DFT results

1. VReO6 [Cm, no. 8]: hybrid DFT (HSE06) computed E_gap 2.88 eV
2. BaBiBS4 [C2/m, no. 12]: DD-r2SCANH with spin-orbit coupling computed E_gap 2.90 eV [lab value: band gap = 2.34 eV (experimental value quoted from Geng et al.)]
3. La4BiO4I [C2/m, no. 12]: hybrid DFT (HSE06) computed E_gap 0.17 eV
4. LiAl2SbN4 [Pc, no. 7]: hybrid DFT (HSE06) computed E_gap 3.59 eV
5. CuSeO4·H2O [P-1, no. 2]: r2SCAN+rVV10 computed E_gap 1.27 eV
6. Ni3TlPbS2 [R-3m, no. 166]: r2SCAN+rVV10 computed E_gap 0.00 eV
7. MgMn2O4 [P4122]: DFT (r2SCAN) computed E_gap 1.12 eV
8. FeCrF6 [P21/c, no. 14]: r2SCAN+U computed E_gap 2.62 eV
9. CsAg2I3 [Cmcm]: hybrid DFT (HSE06) computed E_gap 3.31 eV
10. Th3P4-type Nd3Se4: r2SCAN+rVV10 (remark: 4f levels left out) computed E_gap 0.00 eV
11. MgSn2(BO3)2 [R-3]: r2SCAN+rVV10 computed E_gap 2.38 eV
12. KSrOsO4 [P4/nmm, no. 129]: DFT (r2SCAN) computed E_gap 0.81 eV
13. NpPd2Ge2 [I4/mmm, no. 139]: DFT (PBE) computed E_gap 0.00 eV
14. Na2Mg(CO3)2 [R-3]: hybrid DFT (HSE06) computed E_gap 6.61 eV
15. Sr7Fe2Se10 [C2/m, no. 12]: DFT (r2SCAN) computed E_gap 0.51 eV
16. LiLuOF2 [Cmcm, no. 63]: hybrid DFT (HSE06) computed E_gap 6.54 eV
17. Ni6GaGe [P-6m2, no. 187]: r2SCAN+rVV10 computed E_gap 0.00 eV
18. Rb2PdF6 [Fm-3m]: hybrid DFT (HSE06) computed E_gap 4.61 eV
19. RaZrSe3 [Pm-3m]: GW (G₀W₀@r2SCAN) computed E_gap 1.02 eV
20. Zr2Mn3Fe [P63/mmc, no. 194]: DFT (r2SCAN) computed E_gap 0.00 eV
21. LiMnTe2 [P312, no. 149]: DFT (r2SCAN) computed E_gap 0.00 eV
22. TlF [Pbcm]: hybrid DFT (HSE06) computed E_gap 3.58 eV
23. NaGeCl3 [R3c, no. 161]: r2SCAN+rVV10 computed E_gap 3.76 eV
24. SrV8O20 [P2, no. 3]: hybrid DFT (HSE06) computed E_gap 2.06 eV
25. Si2O4N [Cm, no. 8]: DFT (r2SCAN) computed E_gap 6.25 eV
26. Mn4FeSb5 [C2221, no. 20]: DFT (r2SCAN) computed E_gap 0.00 eV
27. Cs2AgBr4 [I4/mmm]: hybrid DFT (HSE06) computed E_gap 0.00 eV
28. K2Na2SiSe4 [P-4, no. 81]: hybrid DFT (HSE06) computed E_gap 3.15 eV
29. LiMnCr2O6 [R3, no. 146]: DFT (r2SCAN) computed E_gap 0.50 eV
30. Gd2Ir3Pt [R-3m, no. 166]: DFT (r2SCAN) computed E_gap 0.00 eV
31. Lu2Ti2O5Se2 [P3m1]: DFT (r2SCAN) computed E_gap 0.00 eV
32. Cs4PtCN2 [Cm, no. 8]: DFT (r2SCAN) computed E_gap 1.99 eV